formula	space group	method	average volume per atom [Å^3/atom]	experimental value
Sc2O3	R-3c	SevenNet-l3i5 (machine-learned potential)	12	Sc2O3 (Ia-3): volume 11.80 Å³/atom (diffraction)
Zn2SiO4	I-42d	rigid-ion Morse (force field)	11	Zn2SiO4 (R-3): volume 12.42 Å³/atom (diffraction)
CsKGe2I6	R3m	r2SCAN	45	-
MnFe2Ni3	P2/m	PET-OMat-S (machine-learned potential)	11	-
Li2SiGeO5	Cc	rigid-ion Morse (force field)	12	-
Li2ZnSi2O6	P2	MACE-MPA-0 (machine-learned potential)	13	-
HfZrO4	P21/m	PBEsol	11	-
LiSr3CaGaAs4	Cm	PBE	27	-
Pb3HfZrTiO9	P3m1	SevenNet-0 (machine-learned potential)	14	-
alpha-cristobalite GeO2	-	PBEsol	15	GeO2 (P42/mnm): volume 9.22 Å³/atom (diffraction)
CuInAl	Fmmm	PET-MAD-S 1.6 (machine-learned potential)	17	-
Al3SbAs2	P3m1	PET-OMAD-S (machine-learned potential)	25	-
wurtzite SiGe	P63mc	PET-OMAD-S (machine-learned potential)	21	-
NaLaTi2O6	Cmmm	PBE	12	-
WMoS4	Pmmn	rev-vdW-DF2	18	-
HfSnO4	P2/c	MACE-MPA-0 (machine-learned potential)	14	-
B2 CoGa	-	PET-OMat-S (machine-learned potential)	12	volume 11.92 Å³/atom (diffraction)
antifluorite Na2Se	Fm-3m	LAK	25	volume 26.31 Å³/atom (diffraction)
W3Mo3B2P2	Amm2	PET-OMAD-S (machine-learned potential)	13	-
Hf4Zr3TiS16	P-3m1	MACE-MPA-0+D3(BJ) (machine-learned potential)	22	-
BaSr4O5	Immm	MACE-MPA-0+D3(BJ) (machine-learned potential)	18	-
Sc2PdCdZn2	Amm2	PBEsol	17	-
B6AsN5	P31m	PBEsol	7	-
SnPbZrTiO6	Pmm2	PBE	14	-